Crystal & Symmetry & System & Method & Remark & Result & experiment \\
\hline
RuRh & R-3m & neutral O interstitial, 32-atom cell & DFT-PBE & - & largest atomic shift in the host crystal 0.189 angstrom & - \\
AlCu₂GaO₄ & P3̄m1 & gallium-site indium, sublattice concentration 1/4 & DFT-HSE06 & - & computed widest gap in the density of states around E_F 2.771 eV; computed E_gap (HOMO-LUMO) 2.771 eV & undoped CuAl0.5Ga0.5O2 (alloy, R-3m): band gap = 2.84 eV (optical absorption) \\
Ru₂Sb₂TeS(001) surface & P2₁ & slab thickness = 6.0 Å & DFT-PBEsol & doubtful: it includes the strain energy of another functional's geometry & E_surf 1.70 J/m^2 & - \\
BaSnGe2 & Cmcm & (001) surface, 10.4 Å film & DFT-PBE & doubtful: it includes the strain energy of another functional's geometry & E_surf 0.30 J/m^2 & - \\
LuScSi₂O₇ & C2 & - & r2SCANh & - & computed E_g 6.27 eV & - \\
InAlS₃ & R3̄ & indium-site cadmium, with 12.5% cadmium & DFT (LDA) & doubtful & net spin magnetisation per cell 0.000 μB; largest on-site spin moment 0.000 μB & - \\
wurtzite InAs & P63mc & (10-10) surface, 14.9 Å film & DFT-PBEsol & - & conduction band minimum below the vacuum level 4.44 eV & InAs (cubic, F-43m): electron affinity = 4.9 eV \\
RuNi(110) surface & P4/mmm & slab thickness = 10.9 Å & DFT (LDA) & doubtful: it includes the strain energy of another functional's geometry & E_surf 3.13 J/m^2 & - \\
WMoS₂Te₂ & Pm & - & PBE+D3(BJ) & - & unit-cell parameter a 6.137 angstrom; length of lattice vector b 3.253 angstrom; unit-cell edge length c 12.99 angstrom; lattice angle β of the conventional cell 100.7 deg & - \\
GaAl₄Sb₅ & Imm2 & neutral antisite gallium on the aluminum sublattice (site 1 of 2), 30-atom supercell, referenced to the pure elements & DFT-r2SCAN & - & formation energy E_f 0.06 eV & - \\
Na2CdSnTe4 & I-42m & (100) surface, 8.2 Å film & DFT-PBEsol & - & E_vac − E_VBM 5.57 eV & - \\
Lu₂IrAgBi₂ & R3m & neutral vacancy on the iridium sublattice, supercell size: 24 atoms & DFT-PBEsol & - & mean radial displacement of the defect's first coordination shell (positive outward) -0.043 angstrom; largest atomic shift in the host crystal 0.163 angstrom & - \\
Cd₃ZnS₂Se₂(112̄0) surface & R3m & slab thickness = 10.3 Å & DFT-PBEsol & - & E_vac − E_VBM 5.80 eV & - \\
Sn2SSe & Pmc21 & sheet, 1 layer & rev-vdW-DF2 & - & cleavage energy E_cl 0.50 J/m^2 & - \\
CdHgSSe & R3m & neutral antisite mercury on the sulfur sublattice, supercell size: 28 atoms & DFT-PBEsol & - & mean radial displacement of the defect's first coordination shell (positive outward) 0.307 angstrom; largest atomic shift in the host crystal 0.467 angstrom & - \\
MgSn₂O₃ & Cmc2₁ & ultrathin sheet, 2 monolayers & PBE+D3(BJ) & - & average nearest-neighbor distance 2.067 angstrom; geometric thickness (center to center of the outermost atoms) 18.00 angstrom; mean spacing of neighbouring layers 10.45 angstrom & - \\
NiSe & R3m & - & DFT-PBE & doubtful: it includes the strain energy of another functional's geometry & enthalpy of formation -0.27 eV per atom & NiSe (phase not stated): formation enthalpy = -14.1 kcal/mol (298 K) \\
Pb₄SnSe₄Te(112̄0) surface & R3m & slab thickness = 4.3 Å & DFT-HSE06 & - & computed direct band gap 1.866 eV & bulk Pb4SnSe4Te (alloy, Fm-3m): band gap = 0.14 eV (300 K, handbook value) \\
TaMo₂N₃ & Pmm2 & - & MACE-MPA-0 (machine-learned potential) & - & enthalpy of formation -0.60 eV per atom & - \\
sodium selenate & Fddd & neutral antisite sodium on the selenium sublattice, supercell size: 28 atoms & DFT (LDA) & - & net spin magnetisation per cell 5 μB; largest on-site spin moment 0.921 μB & - \\
In₂SeS & P6̄m2 & selenium-site antimony, sublattice concentration 1/8 & PBE+D3(BJ) & - & ΔE_sub 2.08 eV & - \\
B20 manganese monosilicide(001) surface & - & slab thickness = 8.9 Å & DFT-PBEsol & - & work function φ 4.41 eV & - \\
K₃LiGe₄ & Pnma & potassium-site sodium (16-fold site), sublattice concentration 1/12 & DFT-PBEsol & - & unit-cell parameter a 7.569 angstrom; length of lattice vector b 9.721 angstrom; unit-cell edge length c 12.34 angstrom; ⟨d_NN⟩ (dopant site, 16-fold coordination) 3.783 angstrom; relative change in mean atomic volume -1.067 % & - \\
Cr₂SbTe(112̄0) surface & P6̄m2 & slab thickness = 4.0 Å & DFT-PBEsol & - & E_surf 0.70 J/m^2 & - \\